triclinic lanthanum tin oxide La$_3$SnO$_3$ (P$\bar{1}$, no. 2), sulfur incorporated on the oxygen sublattice (S$_{\mathrm{O}}$) (site 3 of 3), sublattice concentration 1/12
functional: BEEF-vdW
remark: doubtful
DOS near E$_F$ (about ±0.4 eV): 0.240 states/eV per atom

Pt2Ni3CuAl6 (Cm), Ga substituting for Pt (next to 8 Al, 1 Cu, 4 Ni and 1 Pt), 1 in 6
functional: r2SCAN+rVV10
DOS near E$_F$ (about ±0.4 eV): 0.264 states/eV per atom

HfSeTe (C2/m), As substituting for Se, 1 in 12
functional: TM
DOS near E$_F$ (about ±0.4 eV): 0.180 states/eV per atom

tetragonal YRuPO (P4/nmm, no. 129), neutral ruthenium-on-yttrium antisite defect (Ru$_{\mathrm{Y}}$), 32-atom host supercell
functional: HSE06
remark: doubtful: the run may have ended in a false, metastable or unconverged electronic or spin state
DOS near E$_F$ (about ±0.4 eV): 0.208 states/eV per atom

monoclinic ordered TiTaGe$_{1.5}$Si$_{2.5}$ (C2, no. 5), neutral silicon vacancy (V$_{\mathrm{Si}}$) (next to 1 Ge, 4 Si, 3 Ta and 2 Ti), 24-atom host supercell
functional: WC
DOS near E$_F$ (about ±0.4 eV): 0.414 states/eV per atom

monoclinic TaSi$_2$C$_3$ (Cm, no. 8), neutral silicon vacancy (V$_{\mathrm{Si}}$) (site 4 of 4), 36-atom host supercell
functional: HISS+SOC
DOS near E$_F$ (about ±0.4 eV): 0.118 states/eV per atom

tetragonal intermetallic VPt$_{12}$Pd$_3$ (P4/mmm, no. 123), gold incorporated on the platinum sublattice (Au$_{\mathrm{Pt}}$) (site 3 of 5), 8.33% Au doping
functional: HSE06
DOS near E$_F$ (about ±0.4 eV): 0.942 states/eV per atom

monoclinic intermetallic TiCuAl$_2$ (Cm, no. 8)
functional: HSEsol
DOS near E$_F$ (about ±0.4 eV): 0.478 states/eV per atom

CaLaAgSi3 (Fmmm), Sb substituting for Si (site 1 of 2), 1 in 12
functional: HSE06
DOS near E$_F$ (about ±0.4 eV): 0.312 states/eV per atom

orthorhombic Ti$_2$Ta$_2$Co$_3$RuAl$_8$ (Fmm2, no. 42)
functional: PBEsol
DOS near E$_F$ (about ±0.4 eV): 0.694 states/eV per atom
mixing energy relative to TiTaCo$_2$Al$_4$ and TiTaRu$_2$Al$_4$ in the P4mm structure: 4.807 meV atom⁻¹

Ca2Au3Zn4Al (C222), Cd substituting for Zn (site 1 of 3), 1 in 12
functional: r2SCAN
DOS near E$_F$ (about ±0.4 eV): 0.392 states/eV per atom

cubic intermetallic YAu$_5$ (F$\bar{4}$3m, no. 216), neutral yttrium vacancy (V$_{\mathrm{Y}}$), 24-atom host supercell
functional: TM
DOS near E$_F$ (about ±0.4 eV): 0.428 states/eV per atom

trigonal hafnium titanium nitride HfTiN (P3m1, no. 156), neutral interstitial titanium (Ti$_{\mathrm{i}}$), 27-atom host supercell
functional: HSE06
DOS near E$_F$ (about ±0.4 eV): 0.318 states/eV per atom

tetragonal intermetallic Mg$_9$InGa$_2$ (P4/mmm, no. 123), silicon incorporated on the gallium sublattice (Si$_{\mathrm{Ga}}$), sublattice concentration 1/8
functional: r2SCAN
DOS near E$_F$ (about ±0.4 eV): 0.371 states/eV per atom

orthorhombic intermetallic Ti$_2$Zn$_5$Sn (Pbam, no. 55), silver incorporated on the zinc sublattice (Ag$_{\mathrm{Zn}}$) (site 3 of 3), sublattice concentration 1/20
functional: r2SCAN+SOC
DOS near E$_F$ (about ±0.4 eV): 0.438 states/eV per atom

orthorhombic lanthanum palladium gold antimonide La$_2$Pd$_3$AuSb$_4$ (C222, no. 21), silicon incorporated on the antimony sublattice (Si$_{\mathrm{Sb}}$) (site 2 of 3), sublattice concentration 1/12
functional: PBEsol
DOS near E$_F$ (about ±0.4 eV): 0.371 states/eV per atom

MgGd3O (R-3m), Ca substituting for Mg, 1 in 6
functional: PBEsol
DOS near E$_F$ (about ±0.4 eV): 1.294 states/eV per atom
spin polarization near the Fermi level: 1.05 %
cell spin magnetic moment: 0.127 μ_B
highest spin magnetic moment among all atomic sites: 6.996 μ_B

A15 Cr$_3$Pt (Pm$\bar{3}$n, no. 223)
functional: vdW-DF2
DOS near E$_F$ (about ±0.4 eV): 1.422 states/eV per atom

trigonal ordered In$_{0.5}$Ga$_{0.5}$P$_{0.5}$Sb$_{0.5}$ (P3m1, no. 156)
functional: r2SCAN+D3(BJ)
DOS near E$_F$ (about ±0.4 eV): 0.127 states/eV per atom

orthorhombic intermetallic La$_2$Cu$_4$Ga$_3$Sn (C222, no. 21), zinc incorporated on the gallium sublattice (Zn$_{\mathrm{Ga}}$) (5-fold site), sublattice concentration 1/9
functional: HISS
DOS near E$_F$ (about ±0.4 eV): 0.415 states/eV per atom

orthorhombic intermetallic Pt$_5$ZnAl$_2$ (Cmmm, no. 65), neutral aluminum-on-zinc antisite defect (Al$_{\mathrm{Zn}}$), 32-atom host supercell
functional: PBEsol
DOS near E$_F$ (about ±0.4 eV): 0.196 states/eV per atom

tetragonal intermetallic Ba$_3$Pt$_4$Sn$_4$ (I$\bar{4}$2m, no. 121), lanthanum incorporated on the barium sublattice (La$_{\mathrm{Ba}}$), sublattice concentration 1/9
functional: PBEsol
DOS near E$_F$ (about ±0.4 eV): 0.614 states/eV per atom

cubic barium titanium iron oxide Ba$_2$TiFeO$_6$ (Fm$\bar{3}$m, no. 225), neutral iron vacancy (V$_{\mathrm{Fe}}$), 40-atom host supercell
functional: PBEsol
DOS near E$_F$ (about ±0.4 eV): 0.270 states/eV per atom
spin polarization near the Fermi level: -14.88 %
cell spin magnetic moment: 7.227 μ_B
highest spin magnetic moment among all atomic sites: 2.026 μ_B

orthorhombic ytterbium platinum germanide YbPtGe (Pnma, no. 62)
functional: OFR2
DOS near E$_F$ (about ±0.4 eV): 0.470 states/eV per atom

Ba3Sr3Ir3AlGa2 (Cm)
functional: SG4
DOS near E$_F$ (about ±0.4 eV): 0.830 states/eV per atom
mixing energy relative to BaSrIrGa and BaSrIrAl in the R3m structure: -1.084 meV atom⁻¹

monoclinic intermetallic Mg$_3$ScZr$_2$ (C2/m, no. 12)
functional: PBEsol
DOS near E$_F$ (about ±0.4 eV): 0.909 states/eV per atom

MoSn3S4Te4 (Cm)
functional: HSE06
DOS near E$_F$ (about ±0.4 eV): 0.399 states/eV per atom

orthorhombic intermetallic Ca$_2$Cu$_3$Zn (Fmmm, no. 69), lanthanum incorporated on the calcium sublattice (La$_{\mathrm{Ca}}$) (next to 10 Cu and 2 Zn), sublattice concentration 1/12
functional: BEEF-vdW
DOS near E$_F$ (about ±0.4 eV): 0.508 states/eV per atom

Mo3Ir (Pm-3n), Bi substituting for Mo, 1 in 24
functional: r2SCAN+SOC
DOS near E$_F$ (about ±0.4 eV): 0.973 states/eV per atom

spinel MgV$_2$O$_4$ (Fd$\bar{3}$m, no. 227)
functional: r2SCAN
remark: not the ground state
DOS near E$_F$ (about ±0.4 eV): 0.512 states/eV per atom
spin polarization near the Fermi level: 99.58 %
highest spin magnetic moment among all atomic sites: 1.850 μ_B
experiment: ordered moment 0.47 μB (for V, the component along c, at a low temperature, by neutron diffraction, on a single crystal)

rhombohedral magnesium scandium manganese sulfide Mg$_2$Sc$_3$MnS$_8$ (R$\bar{3}$m, no. 166), neutral magnesium-on-scandium antisite defect (Mg$_{\mathrm{Sc}}$), 28-atom host supercell
functional: r2SCAN
DOS near E$_F$ (about ±0.4 eV): 0.125 states/eV per atom
spin polarization near the Fermi level: 94.76 %
cell spin magnetic moment: 7 μ_B
highest spin magnetic moment among all atomic sites: 3.648 μ_B

TaWMo2 (P4/mmm)
functional: r2SCAN-L
DOS near E$_F$ (about ±0.4 eV): 0.479 states/eV per atom